DFT results

Q: What does r2SCAN meta-GGA give for In2Al5P6As (R3m, #160)?
A: The E_form is -0.60 eV/atom.

Task: estimate the ωB97X result for Cu3AgZn2Si2Te8 (C2, #5) (+1% biaxial strain in the (010) plane).
Answer: computed band gap Eg 5.10 eV

Task: estimate the HSE06 hybrid DFT result for Zr3TiSe8 (Imm2, #44).
Answer: computed band gap Eg 0.50 eV

Q: What does r2SCAN+D3(BJ) give for β-mercury(II) sulfide (remark: doubtful)?
A: The E_form is -0.23 eV/atom.
In experiments on it, the formation enthalpy is -53.6 kJ/mol, or -0.278 eV/atom (metacinnabar, 298 K).

Task: estimate the DFT (PBEsol) result for YTiAu6 (Pmm2, #25).
Answer: atomic volume 17.8 Å³ per atom

Task: estimate the optPBE-vdW result for TaCo2 (Fd-3m).
Answer: lowest ω_opt(Γ) (< 0 if imaginary) -75.48 cm⁻¹

Q: What does PET-OMAD-S+D3(BJ) (machine-learned potential) give for C10H10Cl2HgN6O2 (P-1, #2) (at 4.5 GPa)?
A: The atomic volume is 8.9 Å³ per atom.
Experimentally, C10H10Cl2HgN6O2 (P-1) at ambient pressure has a volume of 11.54 Å³/atom (298 K, diffraction).

Q: What does r2SCAN meta-GGA give for La2PdMgSb2O2 (P-4m2)?
A: The near-Fermi-level density of states (DOS, window half-width ≈ 0.2 eV) is 0.299 states/eV per atom.

Task: estimate the PET-MAD-S 1.6 (machine-learned potential) result for TaW4MoC6 (P3m1, #156).
Answer: E_form 0.34 eV/atom

Q: What does PBEsol+DMFT give for MnCo2Pt8 (C2/m, #12) (-2% biaxial strain in the (100) plane)?
A: The maximum long-time d-shell magnetic moment in the paramagnetic phase is 3.752 Bohr magnetons and the maximum equal-time d-shell moment is 3.885 Bohr magnetons.

Task: estimate the SOGGA11 result for disilver oxide (R-3m, #166) (+3.6% biaxial strain in the (0001) plane).
Answer: near-Fermi-level density of states (DOS, window half-width ≈ 0.2 eV) 0.655 states/eV per atom, E_strain 5.228 meV/atom and mean in-plane normal stress in the tension-positive convention 1.919 GPa

Q: What does DFT (PBEsol) give for TaCrIr6 (P4/mmm, #123)?
A: The E_form is -0.42 eV/atom.

Q: What does HSE06 hybrid DFT give for Ba2Au6MgTl5 (Pm, #6)?
A: The computed band gap Eg is 0.00 eV.

Task: estimate the r2SCAN meta-GGA result for MgCdGe2O4 (Pmm2).
Answer: E_form -1.44 eV/atom

Q: What does PBEsol+SOC give for NaCl-type plutonium antimonide?
A: The total magnetic moment per atom is 2.33 μ_B/atom.
In experiments on it, the net moment is 0.335 μB/atom (by magnetisation measurements).

Task: estimate the r2SCAN meta-GGA result for ScTaBi (I4/mmm, #139).
Answer: density ρ 10.85 g/cm^3, ⟨dNN⟩ 2.947 angstrom, a 4.155 angstrom, unit-cell parameter c 15.41 angstrom and ⟨dNN⟩ (Ta site, 12-fold coordination) 3.070 angstrom

Task: estimate the r2SCAN meta-GGA result for BaSrMg5Cd5 (Pmmm, #47).
Answer: atomic volume 26.5 Å³ per atom

Task: estimate the r2SCAN+D3(BJ) result for TeAs2 (P-3m1, #164).
Answer: E_form 0.05 eV/atom

Task: estimate the PET-OMat-S (machine-learned potential) result for Ag2Zn3Tl3 (R32).
Answer: E_form 0.15 eV/atom

Task: estimate the CHGNet 0.3.0 (machine-learned potential) result for Sr2PtCu (P6_3/mmc, #194) (-1.5% biaxial strain in the (0001) plane).
Answer: E_strain 3.338 meV/atom and mean in-plane normal stress in the tension-positive convention -1.106 GPa

Q: What does AM05 give for NbO2 (I41/amd) (+3% biaxial strain in the (001) plane, other dimensions held)?
A: The computed band gap Eg is 0.00 eV.
In the lab, unstrained NbO2 (I41/a) shows a band gap of 0.88 eV.

Q: What does r2SCAN meta-GGA give for Co2PtPd (P4/mmm) (+1% uniaxial strain along [001], other dimensions held)?
A: The near-Fermi-level density of states (DOS, window half-width ≈ 0.2 eV) is 0.785 states/eV per atom, the spin polarization near the Fermi level is -62.85 %, the maximum local spin moment is 2.171 Bohr magnetons, the M_orb for the most magnetic atomic species is 0.103 Bohr magnetons and the uniaxial stress (tension positive) is 2.897 GPa.

Q: What does optB88-vdW give for Na2CdGeSe3Te (Cm, #8) (remark: doubtful: it includes the strain energy of another functional's geometry)?
A: The E_form is -0.65 eV/atom.

Q: What does DFT (PBEsol) give for KMnVF6 (P312, #149)?
A: The maximum local spin moment is 4.418 Bohr magnetons.

Q: What does r2SCAN meta-GGA give for Mg2MnTeO6 (P1, #1) (spins parallel)?
A: The maximum local spin moment is 4.483 Bohr magnetons.

Q: What does PBEsol+DMFT give for Ca3Ga3Sn2VO14 (P321, #150)?
A: The maximum long-time d-shell magnetic moment in the paramagnetic phase is 0.000 Bohr magnetons and the maximum equal-time d-shell moment is 1.440 Bohr magnetons.

Q: What does OFR2 give for zirconium digermanide (P4/nmm, #129)?
A: The near-Fermi-level density of states (DOS, window half-width ≈ 0.2 eV) is 0.819 states/eV per atom and the energy per atom referenced to the P6222 structure is 137.4 meV/atom.

Q: What does PBEsol+DMFT give for Ru6Cd5P (Immm) (at 5 GPa)?
A: The maximum long-time d-shell magnetic moment in the paramagnetic phase is 0.434 Bohr magnetons, the maximum equal-time d-shell moment is 1.565 Bohr magnetons and the effective mass enhancement is 1.383.

Q: What does DFT (PBEsol) give for Mn2CoGe (F-43m, #216) (remark: doubtful)?
A: The bulk modulus K is 220 GPa.

Q: What does r2SCAN meta-GGA give for PbTiO3 (Amm2)?
A: The E_form is -2.58 eV/atom.
Measurements on PbTiO3 (macedonite, P4mm) find a formation enthalpy of -2.4847 eV/atom (298.15 K).

Task: estimate the r2SCAN+D3(BJ) result for Hf3TaS2Te5Se (Pm, #6) (-1.5% biaxial strain in the (010) plane).
Answer: largest Ta–ligand distance in the first coordination shell 2.823 angstrom and out-of-plane strain normal to (010) 0.494 %

Q: What does r2SCAN meta-GGA give for lithium orthoarsenate (P-43n, #218) (+3% biaxial strain in the (001) plane)?
A: The photon energy at which the absorption coefficient reaches 10 μm⁻¹ is 5.552 eV, the power reflection coefficient at 589 nm is 7.076 %, the refractive index n (λ = 589 nm) is 1.725, the k at 589 nm is 0.000, the refractive index n (λ = 193 nm) is 2.094 and the k at 193 nm is 0.329.